Simulation summary

Calculations on triclinic Cd4Zn7CoMo12O48 (#1) with r²SCAN+U yield an atomic volume of 37.4 Å³/atom.

With r2SCAN, we obtain for cubic VNi6Al (#225) an atomic volume of 10.9 Å³/atom.

Calculations on triclinic SnNbF6 (#2) with r²SCAN+rVV10 yield an atomic volume of 15.6 Å³/atom.

Calculations on orthorhombic Fe3V2O8 (#36) with r²SCAN+U yield an atomic volume of 10.8 Å³/atom.

With r2SCAN, we obtain for monoclinic SnGe (#11) an atomic volume of 28.7 Å³/atom.

Calculations on AgNbO3 (C2/m) with r2SCAN yield an atomic volume of 14.2 Å³/atom. In experiments on AgNbO3 (Pbcm), the volume is 12.15 Å³/atom (292 K, diffraction).

Calculations on monoclinic Na2ZnBe2O4 (#8) with r2SCAN yield an atomic volume of 12.5 Å³/atom.

Calculations on Mn4Ir3Ga (Pmmm) with r2SCAN yield an atomic volume of 13.9 Å³/atom.

Calculations on cubic NaMn3V4O12 (#204) with r²SCAN+U yield an atomic volume of 9.9 Å³/atom.

With r²SCAN+rVV10, we obtain for tetragonal CdAl3Sb5 (#81) an atomic volume of 31.9 Å³/atom.

Calculations on cubic Ba2NiThO6 (#225) with r2SCAN yield an atomic volume of 14.4 Å³/atom.

Calculations on monoclinic YTi3N5 (#8) with r2SCAN yield an atomic volume of 11.7 Å³/atom.

Calculations on triclinic Cu2Hg2O5 (#1) with r²SCAN+rVV10 yield an atomic volume of 12.1 Å³/atom.

With r2SCAN, we obtain for monoclinic CaMgFeTe3 (#6) an atomic volume of 29.0 Å³/atom.

With r²SCAN+U, we obtain for triclinic Ni2Sc2O5 (#2) an atomic volume of 10.2 Å³/atom.

With r2SCAN, we obtain for monoclinic Y4O5 (#3) an atomic volume of 16.8 Å³/atom.